With DFT (LDA), we obtain for Ir3Li (space group P4/mmm) a mean Fermi velocity of 4.763 10⁵ m/s. Calculations on monoclinic zirconium triselenide (space group P21/m, monoclinic) (-1% uniaxial strain along [010]) with r2SCAN+D3(BJ) yield a lowest optical phonon at the zone centre (negative if imaginary) of 49.18 cm⁻¹. Calculations on monoclinic Mo5Al (space group P2/m, monoclinic) with DFT-r2SCAN yield a volume of 15.4 Å³ per atom. Calculations on In2S2Te (space group R3m) with r2SCAN+rVV10 yield a density of 5.556 g/cm³, a mean distance to the nearest neighbour of 2.713 Å, a lattice constant a of 3.910 Å and a mean distance from the In site to its 6 nearest neighbours of 2.765 Å. With DFT (LDA), we obtain for trigonal HfTi2Te6 (space group P-31m, trigonal) a density of states within about 0.2 eV of the Fermi level of 0.492 states/eV per atom. Calculations on rhombohedral TlInBr3 (space group R3, rhombohedral) with DFT-r2SCAN yield a bulk modulus of 15 GPa. Calculations on ilmenite-type NaNbO3 (space group R-3) (-2% biaxial strain in the (0001) plane) with DFT-r2SCAN yield a volume of 12.5 Å³ per atom. Experimentally, unstrained NaNbO3 (R-3) has a volume of 12.83 Å³/atom (diffraction). With DD-PBE0, we obtain for orthorhombic mercury(II) fluoride (space group Pnma, orthorhombic) a theoretical band gap of 3.55 eV. With DFT-PBEsol, we obtain for Rb3K3Te2SSe3 (space group R3) a bulk modulus of 16 GPa. With r2SCAN+rVV10, we obtain for tetragonal HfAl2Mn3 (space group P4/mmm, tetragonal) a formation energy of -0.25 eV per atom. Calculations on orthorhombic TiIrAuCu (space group Pmmm, orthorhombic) with SOGGA11 yield a density of states within about 0.2 eV of the Fermi level of 0.995 states/eV per atom and a mean Fermi velocity of 2.391 10⁵ m/s. With DFT-HSE06, we obtain for orthorhombic Hf3SiC (space group Cmcm, orthorhombic) a formation energy of -0.88 eV per atom. Calculations on TaMoPtNi (space group Pmmm) with DFT (LDA) yield a formation energy of -0.35 eV per atom. Calculations on rhombohedral Na4ZnAs2 (space group R-3m, rhombohedral) (-1.6% biaxial strain in the (0001) plane) with DFT-PBEsol yield a volume of 25.8 Å³ per atom. With DFT-HSE06, we obtain for hexagonal ordered Cs0.5Rb0.5ScO2 (space group P-6m2, hexagonal) a theoretical smallest direct gap of 4.602 eV. Calculations on rhombohedral LaH2Br (space group R-3m, rhombohedral) with DFT (LDA) (remark: without LO-TO splitting) yield a highest zone-center phonon of 1125 cm⁻¹. With DFT-HSE06, we obtain for trigonal Sr2MgSe3 (space group P-3m1, trigonal) a theoretical band gap of 3.10 eV. With WC, we obtain for rhombohedral YAl3O6 (space group R3, rhombohedral) (+1.5% uniaxial strain along [0001]) a volume of 9.8 Å³ per atom. With TASK, we obtain for rhombohedral ordered AlAs0.2Sb0.8 (space group R3m, rhombohedral) (+1.5% shear strain between [0001] and [11-20]) a theoretical smallest direct gap of 1.613 eV. With DFT-r2SCAN, we obtain for HfNbTa2Ge2 (space group Cmcm) (at 2.5 GPa) a volume of 17.5 Å³ per atom. With CHGNet 0.3.0 (machine-learned potential), we obtain for tetragonal CeFeGe3 (space group I4mm, tetragonal) (-2% uniaxial strain along [001]) a lowest optical phonon at the zone centre (negative if imaginary) of 46.29 cm⁻¹. With vdW-DF3-opt1, we obtain for tetragonal Zr2Ti2PbSb (space group I4mm, tetragonal) a density of states within about 0.2 eV of the Fermi level of 0.857 states/eV per atom. Calculations on trigonal TaMo2S5Se (space group P3m1, trigonal) with rVV10 yield a lattice constant a of 3.292 Å, a lattice constant c of 18.54 Å, a density of 5.841 g/cm³ and a mean distance to the nearest neighbour of 2.473 Å. With WC, we obtain for CrMo3Ru2 (space group R-3m) (remark: doubtful: it includes the strain energy of another functional's geometry) an energy of mixing from Cr2Ru and Mo2Ru in the Fd-3m structure of 19.18 meV/atom.